DFT results

| Compound | Space group | System | Theory | Remark | Result | lab value |
|---|---|---|---|---|---|---|
| IrCuAl2 | Cmmm, No. 65 | - | LDA | - | lowest optical phonon frequency at Γ (imaginary shown as negative) 43.81 cm⁻¹ | - |
| antiperovskite Fe3NiN | - | - | MACE-MPA-0 (machine-learned potential) | - | GH 93.05 GPa; Young's modulus (Voigt–Reuss–Hill average) 242.8 GPa; stiffness matrix element C11 330.1 GPa; stiffness matrix element C12 145.8 GPa; stiffness matrix element C44 93.66 GPa; polycrystalline Poisson's ratio ν (Hill average) 0.305 | - |
| Ge3Si3N8 | P-6 | - | HSE06@PBE | - | calculated band gap 4.50 eV | - |
| 4H-SiC | P63mc | - | PBE0@PBE | - | calculated band gap 3.84 eV | band gap = 3.3 eV (4H) |
| ScNi6AsP3 | P-6m2, No. 187 | - | SCAN | doubtful: it includes the strain energy of another functional's geometry | E_form -0.64 eV atom⁻¹ | - |
| SrCa2F6 | I4/mmm, No. 139 | - | LDA | - | calculated band gap 7.09 eV | - |
| Al2AsBi | P-4m2, No. 115 | - | B3LYP | - | calculated Eg (direct) 1.046 eV | - |
| WO3 | Pm-3m, No. 221 | - | r2SCAN | - | V/N 13.7 Å3/atom | WO3 (P21/c): volume = 13.22 Å³/atom (diffraction) |
| TiSiO4 | F-43m, No. 216 | +0.75% isotropic strain within the (001) plane | PBE | - | V/N 21.0 Å3/atom | - |
| LaAgOSe | I4_1md, No. 109 | pressure: 6 GPa | PBEsol | - | V/N 18.3 Å3/atom | - |
| Ti2NbCo9 | Cmmm, No. 65 | - | PBEsol | - | density of electronic states g(E) within roughly 0.4 eV on either side of the Fermi level 1.316 states/eV per atom | - |
| Hf3Si3N8 | R-3m, No. 166 | - | PET-OMat-S+D3(BJ) (machine-learned potential) | - | bulk modulus 232 GPa | - |
| SrPbF4 | R-3m | +2% biaxial strain in the (0001) plane | PBE | - | strain energy Es 3.387 meV atom⁻¹; mean in-plane normal stress in the tension-positive convention 1.808 GPa | - |
| Mo2Pt2Cu | I4mm, No. 107 | - | PBEsol | - | density of electronic states g(E) within roughly 0.2 eV on either side of the Fermi level 0.594 states/eV per atom | - |
| SiBr3 | C2/m, No. 12 | +2.25% shear, axes [100] and [010] | CHGNet 0.3.0+D3(BJ) (machine-learned potential) | without LO-TO splitting | maximum zone-center phonon frequency (no LO-TO splitting) 426 cm⁻¹ | - |
| GaAlAsSb | R3m, No. 160 | - | PBE | doubtful: it includes the strain energy of another functional's geometry | E_form -0.26 eV atom⁻¹ | - |